HSE run on ScInS₃ (Cmc2₁) finished: calculated minimum direct band gap = 2.78 eV, calculated fundamental gap including spin–orbit effects = 2.67 eV
r2SCAN+U run on BaV10O17 (C2/c) finished: calculated minimum direct band gap = 0.85 eV
r²SCAN run on AgMg2GaS4 (I-42m), (102) surface finished: ΔE_ads of undissociated H₂ at the r²SCAN level = -0.16 eV
r²SCAN run on Hf₂GaC (P6₃/mmc), (0001) slab finished: surface energy σ = 2.20 J m-2
r²SCAN run on Ba₁₈Sr₃₅SnO₅₄ (P1) finished: magnetization M = 0.00 μB per atom
r2SCAN+rVV10 run on Y₂BiO₂ (I4/mmm), (001) slab finished: work function Φ = 5.39 eV
the study of doping limits (r2SCAN, against HSE06's band edges) run on CaAsP₂ (P1̄) finished: p-type Fermi level limit above Ev = -1.00 eV, CBM energy minus n-type Fermi-level pinning energy = -0.54 eV, minimum of the electron and hole doping limits = -1.00 eV
r2SCAN+rVV10 run on Cu2HgSnTeSe3 (Cm) finished: magnetization M = 0.00 μB per atom
r2SCAN+rVV10 run on K₂MgSnTe₄ (I4̄2m) finished: bulk modulus B = 21 GPa
r²SCAN run on Mg₂IrO₄ (C222₁), (101) slab finished: surface energy σ = 1.69 J m-2
DD-r2SCANH with spin-orbit coupling run on X2 phase Y₂SiO₅ finished: calculated electronic band gap = 7.98 eV [measured: optical gap 6.69 eV (8 K)]
r2SCAN+rVV10 run on Sr₈Mn₁₅AgSb₁₆ (Cm) finished: rigidity modulus = 24 GPa, modulus of elasticity = 62 GPa
r2SCAN+rVV10 run on Ba₄BiS₂ (Cmcm), (001) slab finished: surface energy σ = 0.58 J m-2
r2SCAN+rVV10 run on CuTa2Te4 (P21/m) finished: heat of formation = -0.34 eV/atom
r²SCAN run on Ta₃N (R3̄m) finished: ρ_calc = 15.62 g/cm^3, energy of cohesion = 7.83 eV/atom, DOS at EF = 0.317 per eV per atom
r²SCAN run on CaPt3O6 (Cmmm) finished: ρ_calc = 10.08 g/cm^3, energy relative to competing phases = -38 meV atom⁻¹, energy of cohesion = 4.84 eV/atom
r2SCAN+rVV10 run on YPSe₄ (P1̄), (010) slab finished: surface energy σ = 0.25 J m-2
r²SCAN run on ruthenarsenite (RuAs) finished: largest site-resolved magnetic moment = 0.32 μ_B, Js = 0.00 T, magnitude of the spin polarization at the Fermi level = 0.00 %, energy by which FM order is favored over the best competing order = -13 meV per magnetic atom
the study of a defect (r2SCAN+rVV10, against HSE06's band edges) run on stannite Cu2ZnSiTe4 (I-42m), interstitial Co finished: defect formation enthalpy at mid-gap EF under the growth conditions most favourable to the defect = 3.05 eV, interstitial E_f at EF = Eg/2 (elemental chemical potential) = 1.84 eV
HSE run on KGdPdO₃ (C2/m) finished: magnetization M = 0.00 μB per atom
r²SCAN run on rutile (TiO₂), (110) slab finished: surface energy σ = 0.79 J m-2 [measured: TiO2 (rutile, P42/mnm): mean surface energy 2.2 J/m² (surface enthalpy)]
HSE run on ordered Mg₀.₂₅Zn₀.₇₅Se (I4̄2m) finished: p-type Fermi surface complexity factor calculated with the HSE06 hybrid functional = 1.9, smallest eigenvalue of the HSE06 hole effective mass tensor = 0.77 m0, largest eigenvalue of the HSE06 hole effective mass tensor = 0.78 m0, smallest HSE06 direct gap between the top two valence bands near the band edge = 0.00 eV, assured Nv*K* for holes (HSE06) = 1.9, assured DOS mass md* for holes from HSE06 = 1.19 m0
the study of a molecule's splitting in DFT (r2SCAN, on a path from the gas that only a learned potential relaxed) run on HfZr₃N (Pmn2₁), (010) slab (remark: on (010)) finished: energy barrier for dissociating gaseous H₂ on the surface (r²SCAN) = 0 eV
HSE run on La₇YSc₈O₂₄ (Cm) finished: calculated electronic band gap = 5.93 eV